First-principles data

| Formula | Space group | System | experiment | Method | Remark | Top optical phonon [cm⁻¹] |
|---|---|---|---|---|---|---|
| AuAgCs2Te2 | P-6m2, no. 187 | - | - | LDA | without LO-TO splitting | 154 |
| W5Ta4 | P-3m1, no. 164 | - | - | PBEsol | without LO-TO splitting | 200 |
| Ti2YN3 | P-3m1, no. 164 | - | - | PET-OMat-S (machine-learned potential) | without LO-TO splitting | 556 |
| SnSrK2S4 | I-42m, no. 121 | (001) biaxial strain, ε = -1.5% | - | r2SCAN+D3(BJ) | without LO-TO splitting | 336 |
| VBiO5 | C2/c | on the lattice of VSbO5 | - | HISS | without LO-TO splitting | 1012 |
| BiIn2LaTe4 | P2/m, no. 10 | biaxially strained by +3.6% in the (001) plane, cell otherwise fixed | - | SevenNet-l3i5 (machine-learned potential) | without LO-TO splitting | 103 |
| ZnAuNiY | R3m, no. 160 | (0001) biaxial strain, ε = +0.75% | - | r2SCAN | without LO-TO splitting | 209 |
| Ag2CdGeSe4 | I-4 | - | - | PBEsol | without LO-TO splitting | 251 |
| ScAsSe3 | P21/m, no. 11 | - | - | PBEsol | without LO-TO splitting | 279 |
| LaRhAsO | P4/nmm | - | - | MACE-MPA-0 (machine-learned potential) | without LO-TO splitting | 403 |
| 6H-ZnS | P63mc | - | ZnS (F-43m): highest zone-centre phonon 277.5 cm⁻¹ (16 K, Raman scattering) | PBEsol | without LO-TO splitting | 338 |
| PbCsCO3F | P-6m2, no. 187 | - | highest zone-centre phonon 1407 cm⁻¹ (vibrational spectroscopy) | LDA | without LO-TO splitting | 1449 |